Simulation summary

rutile-type BeF2 [P4_2/mnm] was studied in DFT (PBEsol), where its average high-frequency dielectric constant equals 2.329, its directionally averaged long-wavelength refractive index equals 1.526 and its birefringence n_∥ − n_⊥ relative to the optic axis equals 0.016. In the lab, BeF2 (phase not stated) shows a refractive index of 1.33 (at 590 nm).

Within PET-OMAD-S (machine-learned potential), ordered Ta0.25Nb0.75P [Pmm2] is found to have a min. optical phonon freq. at Γ (imag. as negative) of 76.31 cm⁻¹.

Sb2O3 [P-3m1] was studied in PW91, where its V/N equals 14.6 Å³ per atom. In the lab, Sb2O3 (Fd-3m) shows a volume of 17.34 Å³/atom (diffraction).

Within DFT (r2SCAN), ordered W0.75Mo0.25O3 [P4] is found to have a conduction-band effective mass of 0.28 m_0.

Within GFN1-xTB (tight binding), ordered GaP0.5As0.5 [Pmn2_1] (+2% (001) biaxial strain, out-of-plane dimension fixed) is found to have a min. optical phonon freq. at Γ (imag. as negative) of 64.98 cm⁻¹.

CrWO6 [P4/mmm] (-3% (001) biaxial strain, out-of-plane dimension fixed) was studied in DFT (PBE) (remark: doubtful), where its largest on-site spin moment equals 0.103 μ_B.

Within optB88-vdW, 1T-TiTe2 [P-3m1] is found to have a V/N of 28.2 Å³ per atom. Experiment gives it a volume of 26.76 Å³/atom (diffraction).

hcp Cu was studied in DFT (LDA), where its V/N equals 11.1 Å³ per atom. In experiments on Cu (Fm-3m), the volume is 11.81 Å³/atom (diffraction).